{"formula": "HfZrGe₂O₈", "sg": "C2/m", "case": "[010] axis strained uniaxially by +1.5%", "xc": "DFT (PBE)", "V/N [Å^3/atom]": 11.4}
{"formula": "Na₂TaNbO₆", "sg": "R3̄", "case": "[0001] axis strained uniaxially by -2%", "xc": "DFT (PBE)", "V/N [Å^3/atom]": 12.1}
{"formula": "AlBAs2", "sg": "Cm", "xc": "DFT-LDA", "V/N [Å^3/atom]": 18.6}
{"formula": "Al5PAs4", "sg": "R3m", "xc": "PET-MAD-S 1.6 (machine-learned potential)", "V/N [Å^3/atom]": 22.4}
{"formula": "Hg₂SeTe", "sg": "P4̄m2", "xc": "MACE-MPA-0+D3(BJ) (machine-learned potential)", "V/N [Å^3/atom]": 32.5}
{"formula": "SnSiO₄", "sg": "P6₃mc", "xc": "SevenNet-0+D3(BJ) (machine-learned potential)", "V/N [Å^3/atom]": 22.7}
{"formula": "orthorhombic dicobalt phosphide", "case": "[001] axis strained uniaxially by -0.75%", "xc": "SevenNet-0 (machine-learned potential)", "V/N [Å^3/atom]": 10.6, "lab value": "unstrained Co2P (Pnma): volume = 10.92 Å³/atom (diffraction)"}
{"formula": "Mg₂RuMnO₆", "sg": "P2₁/c", "xc": "PBE+U", "V/N [Å^3/atom]": 10.3}
{"formula": "RuNiCu", "sg": "P3m1", "xc": "DFT (PBE)", "V/N [Å^3/atom]": 12.4}
{"formula": "rock-salt SrTe", "sg": "Fm-3m", "case": "-3.6% biaxial strain in the (111) plane", "xc": "DFT (PBEsol)", "V/N [Å^3/atom]": 34.6}
{"formula": "Pb₃Se₂Te", "sg": "Immm", "xc": "revTPSS", "V/N [Å^3/atom]": 30.7}
{"formula": "LaIn2", "sg": "Imma", "xc": "MACE-MPA-0 (machine-learned potential)", "V/N [Å^3/atom]": 28.6}
{"formula": "hcp elemental ruthenium", "sg": "P6₃/mmc", "case": "ε_biax = -1.6% in the (101̄0) plane", "xc": "DFT (PBE)", "V/N [Å^3/atom]": 13.5, "lab value": "unstrained Ru (P63/mmc): volume = 13.55 Å³/atom (diffraction)"}
{"formula": "B₂NP", "sg": "Amm2", "case": "1 GPa", "xc": "GFN1-xTB (tight binding)", "V/N [Å^3/atom]": 11.7}
{"formula": "B1 zirconium(III) nitride", "xc": "DFT (PBE)", "V/N [Å^3/atom]": 12.2, "lab value": "volume = 11.99 Å³/atom (diffraction)"}
{"formula": "MoVTe₂Se₂", "sg": "P3m1", "xc": "DFT-LDA", "V/N [Å^3/atom]": 21.7}
{"formula": "Ru₄GeSi₃", "sg": "R3", "case": "[0001] axis strained uniaxially by +1.2%", "xc": "r2SCAN meta-GGA", "V/N [Å^3/atom]": 13.5}
{"formula": "stishovite (silicon(IV) oxide)", "sg": "P4₂/mnm", "case": "5 GPa", "xc": "DFT (PBEsol)", "V/N [Å^3/atom]": 7.7, "lab value": "SiO2 (P42/mnm) at ambient pressure: volume = 7.75 Å³/atom (diffraction)"}
{"formula": "Ga₂AsSb", "sg": "P3m1", "xc": "PET-OMat-S (machine-learned potential)", "V/N [Å^3/atom]": 26.9}
{"formula": "KI", "sg": "Fm-3m", "xc": "optB88-vdW", "V/N [Å^3/atom]": 42.5, "lab value": "volume = 43.78 Å³/atom (diffraction)"}
{"formula": "ScSbO₄", "sg": "I4̄", "xc": "SevenNet-l3i5+D3(BJ) (machine-learned potential)", "V/N [Å^3/atom]": 26.1}
{"formula": "GeSi₃O₈", "sg": "Pmmm", "case": "ε_biax = +2.4% in the (001) plane", "xc": "vdW-DF-cx", "V/N [Å^3/atom]": 8.8}
{"formula": "Ga₃PAs₂", "sg": "I4̄m2", "xc": "DFT-LDA", "V/N [Å^3/atom]": 21.3}
{"formula": "Zr₂GeSiO₈", "sg": "R3m", "case": "1.5 GPa", "xc": "PET-OMat-S (machine-learned potential)", "V/N [Å^3/atom]": 24.5}
{"formula": "Ga₃AlN₄", "sg": "P4̄3m", "case": "ε_biax = -2% in the (001) plane", "xc": "PET-OMat-S (machine-learned potential)", "V/N [Å^3/atom]": 11.2}
{"formula": "La₂Au₄GaSb", "sg": "R3̄m", "case": "ε_biax = -2.4% in the (101̄0) plane", "xc": "PET-MAD-S 1.6 (machine-learned potential)", "V/N [Å^3/atom]": 23.7}
{"formula": "IrPtS₂Te₂", "sg": "Cm", "case": "ε_biax = -0.75% in the (001) plane", "xc": "DFT-LDA", "V/N [Å^3/atom]": 19.6}
{"formula": "PbZn₄S₅", "sg": "I4/mmm", "xc": "DFT (PBE)", "V/N [Å^3/atom]": 19.2}
{"formula": "TaNbP2", "sg": "Imm2", "case": "+1.5% uniaxial strain along [010]", "xc": "MACE-MPA-0+D3(BJ) (machine-learned potential)", "V/N [Å^3/atom]": 15.1}
{"formula": "FePtNi", "sg": "P3m1", "xc": "EAM (force field)", "V/N [Å^3/atom]": 12.1}
{"formula": "silver indium disulfide (AgInS₂)", "sg": "I4/mcm", "xc": "WC", "V/N [Å^3/atom]": 20.2, "lab value": "AgInS2 (R-3m): volume = 19.76 Å³/atom (diffraction)"}
{"formula": "rocksalt columbium carbide", "xc": "DFT (PBEsol)", "V/N [Å^3/atom]": 11.0, "lab value": "volume = 11.16 Å³/atom (diffraction)"}